DFT results

crystal & space group & case & functional & remark & bulk modulus K [GPa] & experimental value \\
\hline
NaCl-type cerium monosulfide & - & - & r2SCAN+D3 & - & 77 & bulk modulus = 82 GPa (powder, isothermal, static compression) \\
baryte (barium sulfate) & - & - & BEEF-vdW & - & 47 & bulk modulus = 54.5 GPa (barite) \\
B4C & Cm & - & HSE06+D3 & - & 257 & B4C (rhombohedral boron carbide, R-3m): bulk modulus = 233.3 GPa (ceramic, 300 K, resonant ultrasound spectroscopy) \\
bixbyite indium sesquioxide & Ia$\bar{3}$ & - & HSE06 & - & 171 & bulk modulus = 178.9 GPa (cubic) \\
dimorphite (tetraarsenic trisulfide) & - & - & PBE+D3 & - & 12 & bulk modulus = 17 GPa (dimorphite, static compression) \\
niobium triselenide (NbSe$_3$) & P2$_1$/m & - & LAK & - & 33 & - \\
half-Heusler titanium nickel tin & - & - & r2SCANh & - & 143 & bulk modulus = 124.9 GPa \\
Mn$_3$Al$_2$Si$_3$O$_{12}$ & Ia$\bar{3}$d & - & r2SCAN+D3 & D3 may have made this false & 183 & bulk modulus = 170.7 GPa (garnet, 298 K, isothermal, Hill average from single-crystal constants, resonance) \\
Cs2AgBiCl6 double perovskite & Fm-3m & - & RPBE & - & 16 & - \\
L12 Cu$_3$Au & - & - & optB86b-vdW & - & 153 & bulk modulus = 152 GPa \\
tetragonal terbium orthophosphate & - & - & BEEF-vdW, Reuss's bound, as under hydrostatic pressure & - & 125 & - \\
zinc-blende InP & F-43m & - & revPBE+D3 & - & 66 & bulk modulus = 71 GPa (from measured elastic constants) \\
Ba$_4$Ru$_3$O$_{10}$ & Cmce & - & RPBE & - & 85 & bulk modulus = 113.3 GPa (X-ray diffraction to 5.4 GPa) \\
BiMn2O5 & Pbam & - & r2SCAN, Reuss's bound, as under hydrostatic pressure & - & 138 & bulk modulus = 138 GPa (synchrotron powder XRD in diamond anvil cell) \\
rock salt zirconium monocarbide & Fm$\bar{3}$m & on the r2SCAN structure & RPA & - & 231 & bulk modulus = 223.1 GPa \\
chalcopyrite copper gallium disulfide & - & - & PBEsol, Reuss's bound at 300 K, on the crystal relaxed again in that & - & 84 & bulk modulus = 94 GPa (chalcopyrite) \\
NbN & Fm-3m & - & PBE0 & - & 348 & bulk modulus = 292 GPa (single crystal, from measured single-crystal elastic constants) \\
rock salt thulium monotelluride & - & 4f electrons in the valence & PBEsol & - & 46 & bulk modulus = 38 GPa (single crystal, 300 K, from (c11+2c12)/3) \\
chalcopyrite-type ZGP & - & - & rVV10 & - & 73 & bulk modulus = 79 GPa (energy-dispersive x-ray diffraction in a diamond anvil cell) \\
rutile germanium oxide & P4$_2$/mnm & - & r2SCAN+rVV10 & - & 259 & bulk modulus = 259 GPa (single crystal, ultrasonics) \\
scheelite-type calcium molybdate & - & - & revPBE+D3 & - & 76 & bulk modulus = 81.5 GPa (powellite (scheelite type), K' fixed at 4, high-pressure X-ray diffraction) \\
tungsten tetraboride (WB$_4$) & P6$_3$/mmc & - & r2SCAN & - & 306 & WB4 (hexagonal hP10, P63/mmc): bulk modulus = 262.5 GPa (single crystal, 295 K, single-crystal X-ray diffraction under pressure to 54 GPa) \\
zircon (ZrSiO$_4$) & - & - & PBEsol, Reuss's bound at 300 K, on the crystal relaxed again in that & - & 211 & bulk modulus = 227.98 GPa (zircon, single crystal, 298 K, adiabatic, Hill average from single-crystal elastic constants, ultrasonic pulse) \\
NASICON-type RbTi$_2$(PO$_4$)$_3$ & - & - & vdW-DF-cx, Reuss's bound, as under hydrostatic pressure & - & 113 & bulk modulus = 104 GPa (R-3c, single crystal, high-pressure single-crystal XRD) \\
rock salt niobium(IV) carbide & - & - & r2SCANh & - & 323 & bulk modulus = 296 GPa \\
B2 cobalt aluminide & - & - & optB86b-vdW & - & 187 & bulk modulus = 162 GPa \\
NaTl-type LiIn & - & - & MS2 & - & 39 & bulk modulus = 39 GPa (NaTl type) \\
B1 lithium chloride & - & - & rev-vdW-DF2 & - & 34 & bulk modulus = 31.68 GPa (rock salt, 295 K, adiabatic, ultrasonic pulse) \\
corundum-type Ti2O3 & R-3c & - & rVV10 & - & 215 & bulk modulus = 207.29 GPa (α-Al2O3 type, 300 K, adiabatic, Hill average of single-crystal constants, ultrasonic pulse) \\
CTGS (catangasite) & - & - & LAK & - & 112 & - \\
titanium tin carbide MAX phase & P6$_3$/mmc & - & r2SCAN0 & - & 158 & bulk modulus = 152 GPa (211 MAX phase, hexagonal, powder, 300 K, high-pressure synchrotron XRD in DAC) \\
zinc-blende CdSe & F-43m & - & rVV10 & - & 46 & CdSe (P63mc): bulk modulus = 53.2 GPa (ultrasonics) \\